DFT results

Ni2Cu3(10-11) (R-3m) (8.6 Å thin film) was studied in r2SCAN meta-GGA, where its DOS near EF (about ±0.2 eV) equals 0.816 states/eV per atom.
Within DFT (PBEsol), the (11-20) surface of CuZn (R-3m) (3.9 Å film) is found to have a DOS near EF (about ±0.2 eV) of 0.447 states/eV per atom.
Within PBE+rVV10L, a sheet of Ti3SnS8 (P-3m1) (2 layers) (remark: doubtful) is found to have a DOS near EF (about ±0.2 eV) of 0.074 states/eV per atom.
Pd6GeSi2(10-10) (P-62m) (17.0 Å thin film) was studied in optB88-vdW, where its DOS near EF (about ±0.2 eV) equals 0.222 states/eV per atom.
HfPtGe2 (Pmn21) was studied in DFT (PBE), where its DOS near EF (about ±0.2 eV) equals 0.365 states/eV per atom.
RuCuAl2 (P4/mmm) was studied in DFT (PBE), where its DOS near EF (about ±0.2 eV) equals 0.310 states/eV per atom and its mean Fermi speed equals 6.467 10⁵ m/s.
L12 Fe3Pt was studied in PW91, where its DOS near EF (about ±0.2 eV) equals 1.032 states/eV per atom, its spin polarization around the Fermi energy equals -59.54 % and its maximum site-projected spin moment equals 2.687 Bohr magnetons. Experimentally, it has an ordered moment of 2.7 μB (for Fe).
Within DFT (PBE), InAl3(110) (Pmmm) (9.6 Å thin film) (remark: doubtful) is found to have a DOS near EF (about ±0.2 eV) of 0.332 states/eV per atom.
Within DFT (PBEsol), B2 MgAu(110) (Pm-3m) (6.9 Å thin film) is found to have a DOS near EF (about ±0.2 eV) of 0.413 states/eV per atom.
A two-dimensional (2D) nanosheet of TaS2 (tantalum disulphide) (R-3m) (4 monolayers) was studied in rVV10, where its DOS near EF (about ±0.2 eV) equals 0.483 states/eV per atom.
A (11-20) slab of Ca2N (calcium subnitride) (R-3m) (5.3 Å thin film) was studied in WC, where its DOS near EF (about ±0.2 eV) equals 0.604 states/eV per atom.
A two-dimensional (2D) nanosheet of NiSe (nickel monoselenide) (P4/nmm) (2 monolayers) was studied in DFT-LDA, where its DOS near EF (about ±0.2 eV) equals 1.241 states/eV per atom.